Compound & Symmetry & Case & Functional & Remark & Result & measured \\
\hline
orthorhombic In₂Pb₂O₅ & #71 & - & GW (G₀W₀@HSE06) & - & calculated bandgap energy 2.51 eV & - \\
rhombohedral MnSrO₃ & #167 & ferromagnetic (0001) planes stacked antiferromagnetically & HSE06 & - & average volume per atom 10.8 Å^3/atom & MnSrO3 (P63/mmc): volume = 11.64 Å³/atom (diffraction) \\
orthorhombic RuTaSi & #62 & - & LDA & doubtful: it includes the strain energy of another functional's geometry & enthalpy of formation -0.67 eV atom⁻¹ & - \\
monoclinic Pb₅Zn₂S₅Se₂ & #8 & - & PBEsol & - & average volume per atom 25.7 Å^3/atom & - \\